Calculated properties

compound; symmetry; case; method; remark; result; observed
Ir8Ni; No. 139; +1.5% uniaxial strain parallel to [100]; HSEsol+SOC; -; density of states within about 0.2 eV of the Fermi energy 0.861 states/eV per atom; -
Ba3SrNi4O8; Imm2; +0.5% uniaxial strain along [001]; rigid-ion Morse (force field); doubtful: it relaxed to a cell whose proportions differ from the given one's by over 8%; "strain energy 0.086 meV per atom; axial stress under uniaxial loading (tensile positive) 0.328 GPa"; -
NbRu5CoAl5; No. 119; external pressure of 12 GPa; DFT-r2SCAN; -; "cell parameter a 4.169 Å; c-axis lattice parameter 17.65 Å; theoretical density 8.575 g/cc; average nearest-neighbour interatomic distance 2.533 Å; minimum distance from Al to its nearest neighbors 2.505 Å; longest Al–neighbour distance in the first coordination sphere 3.024 Å"; -
Y12TlSn3; P4/mmm; -; optB88-vdW; doubtful: it includes the strain energy of another functional's geometry; formation energy -0.38 eV atom⁻¹; -
ScBiS3; R3c; +2% biaxial strain in the (0001) plane; DFT-PBEsol; -; cell volume per atom 23.7 Å³ per atom; -
CrSi2-type WAl2; -; external pressure of 6 GPa; DFT-r2SCAN; -; density of states within about 0.2 eV of the Fermi energy 0.677 states/eV per atom; -
MgAl2O4; R3m; -3.6% uniaxial strain along [11-20]; DFT-PBEsol; -; cell volume per atom 9.3 Å³ per atom; unstrained MgAl2O4 (Fd-3m): volume = 9.45 Å³/atom (diffraction)
ScCr2AlO6; No. 146; +1.6% uniaxial strain parallel to [0001]; PBEsol+U; -; largest single-site spin moment (m_max) 2.933 μ_B; -
Ag4Au4Al; No. 8; biaxially strained by -2% in the (001) plane; DFT-r2SCAN; -; cell volume per atom 17.0 Å³ per atom; -
GeH3BCl5PSn; No. 11; external pressure of 1 GPa; r2SCAN+D3(BJ); -; effective mass of electrons 1.05 m_0; -
β-aluminum titanate; -; -; MACE-MPA-0 (machine-learned potential); -; cell volume per atom 10.5 Å³ per atom; -
BaCo6As2; No. 123; biaxially strained by +1.6% in the (001) plane; SevenNet-0 (machine-learned potential); -; "strain energy 2.611 meV per atom; average in-plane stress (σxx + σyy)/2 (tensile > 0) 1.610 GPa"; -
CsBrF6 (cesium hexafluorobromate); No. 166; +1.5% uniaxial strain parallel to [0001]; DFT-PBEsol; -; cell volume per atom 19.4 Å³ per atom; unstrained CsBrF6 (R-3): volume = 17.48 Å³/atom (diffraction)
Pd7In; I4/mmm; at 2.5 GPa; DFT-r2SCAN; -; density of states within about 0.2 eV of the Fermi energy 1.170 states/eV per atom; -
GaNbO4; Cmmm; -; PET-OMat-S (machine-learned potential); -; min. optical phonon freq. at Γ (imag. as negative) -100.9 cm⁻¹; -
Al5PtNi2; No. 139; -; DFT-HSE06; -; "elastic stiffness constant C33 181.9 GPa; elastic stiffness constant C44 74.48 GPa; isotropic Poisson ratio (VRH) 0.322; longitudinal wave velocity of the polycrystalline aggregate 5.849 km s⁻¹; transverse sound velocity vt of the polycrystalline aggregate 2.996 km s⁻¹; θD from elastic constants 421.9 K"; -
BeAg2SiS4; C2; C2 order; DFT-HSE06; -; formation energy -0.55 eV atom⁻¹; -
Mo2VReTe8; No. 44; biaxially strained by +1% in the (010) plane; evGW@r2SCAN; -; calculated min. direct gap 1.135 eV; -
TaNb6; I4/mmm; +2.4% biaxial strain in the (001) plane; DFT-PBEsol; doubtful; strain energy 12.51 meV per atom; -
C14H8Se2; P21/c; -1% biaxial strain in the (100) plane; DFT (LDA); -; calculated bandgap 2.30 eV; -
In5P2Bi2Sb; No. 5; biaxially strained by +1.5% in the (001) plane; PBEsol+D3; -; calculated bandgap 0.00 eV; -
Pt2S2SeTe; No. 11; external pressure of 1 GPa; r2SCAN+D3(BJ); -; cell volume per atom 20.4 Å³ per atom; -
Rb3Nb2S11; No. 15; at the lattice parameters of K3Nb2S11; DFT-PBEsol; without LO-TO splitting; top zone-centre optical mode 518 cm⁻¹; -
BaLa2Co; R-3m; -; DFT-PBEsol; -; "elastic stiffness constant C13 9.52 GPa; elastic stiffness constant C33 36.33 GPa; elastic stiffness constant C44 5.80 GPa; isotropic Poisson ratio (VRH) 0.315; longitudinal wave velocity of the polycrystalline aggregate 2.399 km s⁻¹; transverse sound velocity vt of the polycrystalline aggregate 1.246 km s⁻¹"; -
ZrTi3Si3Ge; No. 6; -; DFT (LDA); -; density of states within about 0.2 eV of the Fermi energy 0.393 states/eV per atom; -
Fe3Co; No. 10; -; PET-OMat-S (machine-learned potential); -; bulk modulus B0 162 GPa; -
CdCr2TiO6; No. 146; -; DFT-r2SCAN; -; cell volume per atom 10.6 Å³ per atom; -
La2Y4Li5Cd; I4/mmm; -; MVS; -; calculated bandgap 0.00 eV; -
Sc7Ge2Te2; No. 44; +1.5% uniaxial strain parallel to [001]; DFT-r2SCAN; -; cell volume per atom 22.6 Å³ per atom; -
C2HCl5; No. 62; external pressure of 1.5 GPa; r2SCAN+D4; -; direction-averaged hole mass mh (harmonic mean) 2.771 m_0; -
NbPdNO; P4/nmm; -; DFT-HSE06; -; calculated bandgap 0.00 eV; -
Mg4TiSnO8; No. 2; biaxially strained by -1.5% in the (001) plane; PET-OMat-S (machine-learned potential); -; cell volume per atom 12.3 Å³ per atom; -